Formula & Space group & measured & Theory & Result \\
\hline
Li5Sb4 & I4/mmm & - & r2SCAN+rVV10 & bandwidth of hyperbolic dispersion 1.55 eV; chroma C* 4; CIE L* 86; CIELAB a* -1; b* (yellowness/blueness) 4; minimum plasma energy over polarizations 1.19 eV \\
tetragonal CuAlGe2As4 & I-4 & - & hybrid DFT (HSE06) & computed band-gap energy 0.9 eV \\
tetragonal Rh-Pt compound RhPt & P4/mmm & - & time-dependent r2SCAN & TDDFT principal electron energy-loss peak position 33.8 eV \\
Ba2ThSnO6 & R-3 & - & DFT (r2SCAN) & m*_DOS,e 0.56 m_e; lightest principal electron mass 0.58 m_e; electron effective mass in the heaviest direction 0.58 m_e; vertical energy gap from the conduction band edge to the next band up 0.48 eV; DOS effective mass m_d* for holes 8.28 m_e; effective hole mass m_h* along the direction of smallest mass 1.50 m_e \\
monoclinic SnPO3F3 & P2/c & - & r2SCAN+rVV10 & ΔE_Q(¹¹⁹Sn) 2.62 mm/s \\
hexagonal thallium lead antimonide TlPbSb & P-6m2 & - & DFT (LDA) & computed band-gap energy 0.0 eV \\
YB3O6 & C2 & - & DFT (r2SCAN) & formation energy -2.9 eV atom⁻¹ \\
monoclinic lithium zirconium selenide Li2Zr5Se8 & C2/m & - & DFT (r2SCAN) & net magnetic moment μ 0.0 μB/atom \\
tetragonal potassium gold hydride K2AuH2 & I4/mmm & - & phonons alone in r2SCAN, at 300 K & electron MFP at 300 K from r²SCAN 6.4 nm \\
half-Heusler ScPdBi & - & - & DFT (r2SCAN) & mass density 8.84 g/cm^3; E_compound − E_competing phases -150 meV per atom; cohesive energy (E_coh) 4.38 eV atom⁻¹ \\
tetragonal copper cadmium titanium selenide Cu2CdTiSe4 & P-42m & - & r2SCAN+rVV10 & formation energy -0.6 eV atom⁻¹ \\
monoclinic Na3VSeS3 & Cc & - & a learned potential, harmonic, on a structure that the potential relaxed and DFT didn't & wavenumber of the lowest-lying q = 0 optical phonon computed with an ML potential (negative for an unstable mode) 47 cm^-1; MLIP highest zone-center phonon frequency without the non-analytical correction 508 cm^-1; minimum phonon frequency over cell-doubling q-points with a machine-learned interatomic potential (negative values denote imaginary frequencies) 33 cm^-1; phonon ω_max (MLIP) 508 cm^-1; upper-to-lower edge frequency ratio of the lowest phonon band gap (machine-learning potential, 1 if no gap) 1.41 \\
trigonal Zr-Tc-Os compound Zr3TcOs2 & P-3m1 & - & anisotropic Eliashberg theory in r2SCAN & T_c (anisotropic Eliashberg, r2SCAN) 0.0 K \\
RaBa & Pm-3m & - & DFT (PBEsol) & Allen–Dynes logarithmic average frequency 4.5 meV; λ × mean-squared phonon energy 7 meV² \\
trigonal sodium copper sulfide NaCu4S4 & P-3m1 & - & linear response in PBEsol & electron-phonon mass enhancement parameter λ 0.22 \\
KBaSeCl & R3m & - & vdW-DF-cx & net magnetic moment μ 0.0 μB/atom \\
NaHgSe & C2/m & - & DFT (r2SCAN) & static dielectric constant ε_0 10 \\
hexagonal HgAs2O6 & P6_3/mcm & HgAs2O6 (P-31m): volume = 11.28 Å³/atom (293 K, diffraction) & DFT (r2SCAN) & mean atomic volume 12 Å^3/atom \\
Rb2Ge2O5 & R32 & - & r2SCAN+rVV10 & mass density 3.83 g/cm^3; cohesive energy (E_coh) 4.60 eV atom⁻¹ \\
cubic Li-Nb-Pt-Zn compound LiNbPtZn & F-43m & - & DFT (PBE) & mean atomic volume 15 Å^3/atom \\
Na4AgPbBi2 & Pm & - & r2SCAN+rVV10 & formation energy -0.3 eV atom⁻¹ \\
gamma-copper monoiodide & F-43m & density = 5.65 g/cm³ (298 K), cohesive energy = 2.65 eV per atom & DFT (r2SCAN) & mass density 5.79 g/cm^3; E_compound − E_competing phases 22 meV per atom; cohesive energy (E_coh) 2.77 eV atom⁻¹ \\
hexagonal radium molybdenum selenide RaMo3Se3 & P6_3/m & - & r2SCAN+rVV10 & charge-current spin polarization P_j (majority spin positive) 0.0 %; square root of the Fermi-surface average of v_F² 3.92 10⁵ m/s; smallest principal value of the plasma frequency tensor 0.64 eV; ρλ 38.7 10⁻¹⁶ Ω m²; best-axis resistivity scaling figure of merit ρ_0 × λ 15.1 10⁻¹⁶ Ω m²; worst-axis ρλ product 178.1 10⁻¹⁶ Ω m² \\
trigonal holmium copper sulfide HoCuS2 & P3m1 & - & r2SCAN+rVV10 & mass density 6.15 g/cm^3; E_compound − E_competing phases 10 meV per atom \\